Simulation summary

When Nd$_{63}$W in Fm$\bar{3}$m is calculated with r2SCAN, the atomic volume is 34.9 Å3/atom.

We ran r2SCAN on LaGaTe$_{2}$ in Pmc2$_{1}$ and found that its atomic volume is 31.8 Å3/atom.

When Sc$_{3}$Cu in Pnma is calculated with r2SCAN, the atomic volume is 20.9 Å3/atom.

When Sc$_{3}$AsTe$_{2}$ in R$\bar{3}$m is calculated with r2SCAN, the atomic volume is 23.7 Å3/atom.

When CrSnS$_{3}$ in R$\bar{3}$ is calculated with r2SCAN+rVV10, the atomic volume is 20.9 Å3/atom.

When KNa$_{3}$Al$_{4}$Se$_{6}$ in C2/m is calculated with r2SCAN+rVV10, the atomic volume is 24.8 Å3/atom.

When MoSb$_{2}$O$_{4}$(TeO$_{3}$)$_{2}$ in C2/c is calculated with r2SCAN+rVV10, the atomic volume is 15.0 Å3/atom.

We ran r2SCAN on CdAs$_{2}$ in I4$_{1}$22 and found that its atomic volume is 25.4 Å3/atom.

Experimentally, W (Pm-3n) has a volume of 16.42 Å³/atom (diffraction). When W in Pm-3n is calculated with PBEsol, the atomic volume is 15.9 Å3/atom.

When Bi$_{3}$InS$_{6}$ in R3m is calculated with rev-vdW-DF2, the atomic volume is 25.2 Å3/atom.

We ran r2SCAN+U on Sr$_{7}$Cu$_{8}$ZnO$_{16}$ in Fmm2 and found that its atomic volume is 13.0 Å3/atom.

When MgAs$_{2}$O$_{6}$ in P$\bar{3}$1m (without spin polarization) is calculated with r2SCAN+U, the atomic volume is 10.0 Å3/atom.